DFT results

Formula, Space group, System, measured, Theory, Remark, Result
tetragonal PIN (Pb₂InNbO₆), No. 123, on the lattice of Pb2InVO6, -, DFT-LDA, -, calculated smallest direct gap 1.344 eV
high tridymite (silicon(IV) oxide), -, +2.4% biaxial strain in the (0001) plane, unstrained SiO2 (P63/mmc): volume 15.23 Å³/atom (diffraction), GGA-PBEsol, -, volume per atom 17.7 Å3/atom
rhombohedral Na₂PdO₆, No. 148, -, -, PET-OMat-S (machine-learned potential), without LO-TO splitting, highest optical phonon frequency at Γ 825 cm^-1
polar orthorhombic zirconium(IV) oxide, -, -1.6% uniaxial strain along [001], unstrained ZrO2 (phase not stated): static permittivity 24, GGA-PBE, -, static dielectric constant 27.6
cubic NiPtCuAl, No. 216, -, -, DFT-LDA, -, electronic DOS in a window of about ±0.2 eV centered on the Fermi energy 0.499 states/eV per atom; average Fermi velocity 6.405 10⁵ m/s
Cu4AlGa3O8, P-3m1, -, -, revPBE+D3(BJ), -, calculated smallest direct gap 1.713 eV
antiperovskite Co₃InN, -, -, -, GGA-PBEsol, -, electronic DOS in a window of about ±0.2 eV centered on the Fermi energy 0.663 states/eV per atom; DOS spin polarization near EF -30.82 %; largest atomic spin magnetic moment 0.867 μB; direction-averaged Drude plasma frequency 3.361 eV; direction-averaged ρλ 12.53 10⁻¹⁶ Ω m²
orthorhombic BaCaZr₂O₆, No. 38, -, -, r²SCAN, -, "wavenumber of the lowest-lying optical phonon at the Brillouin zone centre (negative if imaginary) -92.22 cm^-1; relative permittivity εr (electronic contribution, averaged over directions) 4.269; mean long-wavelength refractive index 2.066"
monoclinic LiCuAg₆O₄, No. 5, -, -, MACE-MPA-0+D3(BJ) (machine-learned potential), without LO-TO splitting, highest optical phonon frequency at Γ 534 cm^-1
hexagonal CsBa₂AsBr₂, No. 187, "+1.5% biaxial strain in the (0001) plane, other dimensions held", -, GGA-PBE, -, average nearest-neighbor distance 3.473 angstrom; shortest As–neighbor distance in the first coordination shell 3.314 angstrom; longest As–X distance (X = first-shell neighbor) 3.314 angstrom
PbHgTe2, R-3m, at 4 GPa, -, r²SCAN, -, dilatation ΔV/V -7.042 %
tetragonal Pb₂SbCl, No. 123, -, -, PET-MAD-S 1.6 (machine-learned potential), -, volume per atom 31.8 Å3/atom